Q: What does HSE give for Zn2GeO4 (I4_1/amd)?
A: The theoretical largest eigenvalue gap in the neighborhood of the Fermi level is 3.409 eV and the theoretical HOMO-LUMO gap is 3.409 eV.
Measurements on Zn2GeO4 (R-3) find a band gap of 4.4 eV (powder, diffuse reflectance).

Task: estimate the HSEsol result for BaSrGeSe4 (P21/m).
Answer: theoretical largest eigenvalue gap in the neighborhood of the Fermi level 2.426 eV and theoretical HOMO-LUMO gap 2.426 eV

Task: estimate the WC result for ordered MgSe0.5Te0.5 (P4/mmm).
Answer: theoretical largest eigenvalue gap in the neighborhood of the Fermi level 0.741 eV and theoretical HOMO-LUMO gap 0.741 eV

Task: estimate the HSE result for neutral interstitial Cl (Cl_i) in LiRbTeCl6 (P312) (27-atom cell) (remark: doubtful).
Answer: theoretical largest eigenvalue gap in the neighborhood of the Fermi level 2.038 eV

Q: What does HISS give for a neutral Rb-on-Cs antisite in CsRbMg2Bi2 (P4mm) (48-atom cell)?
A: The theoretical largest eigenvalue gap in the neighborhood of the Fermi level is 1.133 eV and the theoretical HOMO-LUMO gap is 1.133 eV.

Task: estimate the HISS result for SnHgBaS4 (Ama2).
Answer: theoretical largest eigenvalue gap in the neighborhood of the Fermi level 3.477 eV and theoretical HOMO-LUMO gap 3.477 eV
Experimentally, it has a band gap of 2.77 eV (powder).

Q: What does GGA-PBEsol give for Al2BP2As (P3m1)?
A: The theoretical largest eigenvalue gap in the neighborhood of the Fermi level is 0.897 eV and the theoretical HOMO-LUMO gap is 0.897 eV.

Task: estimate the r2SCAN+D3(BJ) result for the neutral P vacancy (V_P) (site 6 of 8) in ordered In0.375Al0.625P (R3m) (48-atom cell).
Answer: theoretical largest eigenvalue gap in the neighborhood of the Fermi level 0.468 eV and theoretical HOMO-LUMO gap 0.000 eV